hcp hafnium, P = 4.5 GPa | PBE | volume 21.7 A^3/atom; vs experiment: Hf (P63/mmc) at ambient pressure: volume = 22.38 Å³/atom (diffraction)
Pb₃CdTe₄ (I4/mmm) | PET-OMat-S (machine-learned potential) | volume 33.9 A^3/atom
Ti₄C₃N (Pm3̄m), biaxial ε∥ = +1.6%, (001) plane | PET-MAD-S 1.6 (machine-learned potential) | volume 10.3 A^3/atom
Ba₂SrTi₃O₉ (P4mm) | rigid-ion Morse (force field) (remark: doubtful) | volume 12.6 A^3/atom